First-principles data

Ge2BiSbTe5 [R3m, #160] was studied in r²SCAN+rVV10, where its formation energy equals -0.11 eV per atom.
Within WC, IrRuSe4 [P21/c, #14] (remark: doubtful) is found to have a density of states within about 0.4 eV of the Fermi level of 0.476 states/eV per atom.
An isolated sheet of BiSbS3 [P21/m, #11] (1L) was studied in LDA, where its electron effective mass equals 0.16 electron masses.
Cl at the C position (Cl_C) in Zr5C2N3 [R-3m, #166] (on 1 of 8 sublattice sites) was studied in PBE, where its density of states within about 0.4 eV of the Fermi level equals 0.293 states/eV per atom.
Within PBE, P at the Se position (P_Se) (site 2 of 2) in HfSSe [R3m, #160] (on 1 of 8 sublattice sites) is found to have a lattice constant a of 7.431 Å, a lattice constant c of 18.41 Å, a mean distance from the doped site to its 3 nearest neighbours of 2.595 Å and a change in volume per atom of -1.188 %.
The (110) surface of HfSnO4 [C2/m] (11.3 Å film) was studied in r²SCAN+rVV10, where its theoretical smallest direct gap equals 2.857 eV.
Within PBE, Sn3GeSi8 [Cm, #8] is found to have a volume of 24.6 Å³ per atom.
The (0001) surface of alpha-Ti [P63/mmc] (9.2 Å film) was studied in r2SCAN, where its density of states within about 0.2 eV of the Fermi level equals 1.588 states/eV per atom.
Within WC, 2H-SiC (remark: doubtful: it includes the strain energy of another functional's geometry) is found to have an energy of mixing from Si and C in the P63/mmc structure of -273.0 meV/atom.
The (110) surface of HfTiSe4 [I41/amd] (12.5 Å film) was studied in PBEsol, where its mean distance to the nearest neighbour equals 2.420 Å, its distance between the film's outermost nuclei equals 12.06 Å and its shortest distance between two atoms equals 2.317 Å.
Ru3Rh [Pmmn, #59] was studied in PBE, where its formation energy equals 0.01 eV per atom.
The neutral Nb vacancy (V_Nb) (site 1 of 2) in Nb3WSi8 [Immm, #71] (36-atom host supercell, chemical potentials taken from the elemental phases) was studied in RPBE (remark: doubtful: it includes the strain energy of another functional's geometry), where its formation energy equals 4.27 eV.
Within PBE, B2NAs(010) surface [C2/m, #12] (5.2 Å thick layer) is found to have an electron affinity of 4.96 eV.
When SrTiO3 (I4/mcm) is measured, the volume is 11.84 Å³/atom (diffraction). Within r2SCAN, tetragonal SrTiO3 [I4/mcm, #140] is found to have a volume of 11.9 Å³ per atom.
fcc Co(111) surface (8.1 Å thick layer) was studied in PBE, where its mean distance to the nearest neighbour equals 2.426 Å, its distance between the film's outermost nuclei equals 5.997 Å and its shortest distance between two atoms equals 2.426 Å.
A neutral S vacancy in Hg2SO4 [P2/c] (28-atom cell, from the pure elements) was studied in r²SCAN+D3(BJ), where its formation energy equals 9.10 eV.